{"compound": "Na₂TaNb₅O₁₆", "space_group": "P1, No. 1", "method": "r2SCAN meta-GGA", "remark": "without LO-TO splitting", "top zone-centre optical mode [1/cm]": 898}
{"compound": "scheelite-type YVO₄", "space_group": "I4₁/a, No. 88", "observed": "highest zone-centre phonon 829 cm⁻¹ (Raman)", "method": "r2SCAN meta-GGA", "remark": "without LO-TO splitting", "top zone-centre optical mode [1/cm]": 847}
{"compound": "Sc₃InY₂N₆", "space_group": "P3m1, No. 156", "method": "DFT (PBEsol)", "remark": "without LO-TO splitting", "top zone-centre optical mode [1/cm]": 605}
{"compound": "Hf2InN", "space_group": "P63/mmc", "method": "HSE06 hybrid DFT", "remark": "without LO-TO splitting", "top zone-centre optical mode [1/cm]": 540}
{"compound": "VRh3", "space_group": "Pm-3m", "system": "-1.2% uniaxial strain along [001]", "method": "DFT (PBEsol)", "remark": "without LO-TO splitting", "top zone-centre optical mode [1/cm]": 240}
{"compound": "D019 Fe₃Ga", "system": "biaxially strained by +1.6% in the (101̄0) plane", "method": "PET-OMat-S (machine-learned potential)", "remark": "without LO-TO splitting", "top zone-centre optical mode [1/cm]": 280}
{"compound": "W₃Mn", "space_group": "Fm3̄m, No. 225", "method": "DFT (PBEsol)", "remark": "without LO-TO splitting", "top zone-centre optical mode [1/cm]": 221}
{"compound": "ZnCdAl₂Br₈", "space_group": "P1, No. 1", "method": "HSE06+D3(BJ)", "remark": "without LO-TO splitting", "top zone-centre optical mode [1/cm]": 453}
{"compound": "GaB₂P₃", "space_group": "P3m1, No. 156", "method": "DFT (PBEsol)", "remark": "without LO-TO splitting", "top zone-centre optical mode [1/cm]": 751}
{"compound": "NiRu₃", "space_group": "C2/m, No. 12", "method": "DFT (PBEsol)", "remark": "without LO-TO splitting", "top zone-centre optical mode [1/cm]": 234}
{"compound": "Mn₃Co", "space_group": "Pm3̄m, No. 221", "method": "PET-OMat-S (machine-learned potential)", "remark": "without LO-TO splitting", "top zone-centre optical mode [1/cm]": 258}
{"compound": "BaCaMgAu2", "space_group": "I-4m2", "method": "DFT (PBEsol)", "remark": "without LO-TO splitting", "top zone-centre optical mode [1/cm]": 246}
{"compound": "SiO₂", "space_group": "Ibam, No. 72", "system": "(010) plane strained biaxially by -3.6%, remaining dimensions unchanged", "observed": "unstrained SiO2 (P42/mnm): highest zone-centre phonon 966.2 cm⁻¹ (Raman)", "method": "r2SCAN meta-GGA", "remark": "without LO-TO splitting", "top zone-centre optical mode [1/cm]": 1261}
{"compound": "MgCdZn₂Se₂S₂", "space_group": "C2, No. 5", "system": "biaxially strained by -0.75% in the (001) plane", "method": "HSE06 hybrid DFT", "remark": "without LO-TO splitting", "top zone-centre optical mode [1/cm]": 356}
{"compound": "Rh₃Ir", "space_group": "Pm3̄m, No. 221", "system": "uniaxially strained by -1.5% along [001]", "method": "HSE06 hybrid DFT", "remark": "without LO-TO splitting", "top zone-centre optical mode [1/cm]": 247}
{"compound": "GeSe₂", "space_group": "Pa3̄, No. 205", "system": "keeping the PbSe₂ lattice", "method": "MACE-MPA-0 (machine-learned potential)", "remark": "without LO-TO splitting", "top zone-centre optical mode [1/cm]": 210}
{"compound": "Sr₂GeO₄", "space_group": "Fddd, No. 70", "method": "r2SCAN meta-GGA", "remark": "without LO-TO splitting", "top zone-centre optical mode [1/cm]": 746}
{"compound": "HgZnSeTe", "space_group": "R3m, No. 160", "method": "r2SCAN meta-GGA", "remark": "without LO-TO splitting", "top zone-centre optical mode [1/cm]": 216}
{"compound": "CdTiSeO6", "space_group": "P312", "method": "r2SCAN meta-GGA", "remark": "without LO-TO splitting", "top zone-centre optical mode [1/cm]": 701}
{"compound": "InGa₂Se₂", "space_group": "R3m, No. 160", "method": "PET-OMat-S (machine-learned potential)", "remark": "without LO-TO splitting", "top zone-centre optical mode [1/cm]": 158}
{"compound": "BaWS4", "space_group": "I41/a", "method": "PBE0+SOC", "remark": "without LO-TO splitting", "top zone-centre optical mode [1/cm]": 497}
{"compound": "TaMo₇", "space_group": "P4/mmm, No. 123", "method": "DFT (PBEsol)", "remark": "without LO-TO splitting", "top zone-centre optical mode [1/cm]": 266}
{"compound": "Ga₂Sb", "space_group": "P6₃/mmc, No. 194", "system": "uniaxially strained by +1.2% along [0001]", "method": "HSE06 hybrid DFT", "remark": "without LO-TO splitting", "top zone-centre optical mode [1/cm]": 132}
{"compound": "InGa₇Se₆S₂", "space_group": "P3m1, No. 156", "system": "0.5 GPa", "method": "PET-OMAD-S+D3(BJ) (machine-learned potential)", "remark": "without LO-TO splitting", "top zone-centre optical mode [1/cm]": 330}
{"compound": "In₂Ga₂Se₃Te", "space_group": "R3m, No. 160", "method": "SevenNet-l3i5+D3(BJ) (machine-learned potential)", "remark": "without LO-TO splitting", "top zone-centre optical mode [1/cm]": 263}
{"compound": "Hg4ZnSe2Te3", "space_group": "Imm2", "system": "+4.5% shear strain between [001] and [010]", "method": "PET-OMAD-S (machine-learned potential)", "remark": "without LO-TO splitting", "top zone-centre optical mode [1/cm]": 183}
{"compound": "W3MoSi8", "space_group": "P4/mmm", "method": "DFT (PBEsol)", "remark": "without LO-TO splitting", "top zone-centre optical mode [1/cm]": 448}
{"compound": "Cu₂ZnY₂Se₅", "space_group": "Cm, No. 8", "method": "r2SCAN meta-GGA", "remark": "without LO-TO splitting", "top zone-centre optical mode [1/cm]": 245}
{"compound": "ordered Ga₀.₅Al₀.₅O", "space_group": "R3̄m, No. 166", "system": "uniaxially strained by +2.4% along [11̄00]", "method": "r2SCAN meta-GGA", "remark": "without LO-TO splitting", "top zone-centre optical mode [1/cm]": 717}
{"compound": "AlSeCl₇", "space_group": "P1, No. 1", "method": "r²SCAN+D3(BJ)", "remark": "without LO-TO splitting", "top zone-centre optical mode [1/cm]": 530}
{"compound": "TiPdGe", "space_group": "P6̄2m, No. 189", "system": "uniaxially strained by -0.5% along [112̄0]", "method": "r2SCAN meta-GGA", "remark": "without LO-TO splitting", "top zone-centre optical mode [1/cm]": 261}
{"compound": "Mo₂SSe₂Te", "space_group": "P3m1, No. 156", "method": "rVV10", "remark": "without LO-TO splitting", "top zone-centre optical mode [1/cm]": 340}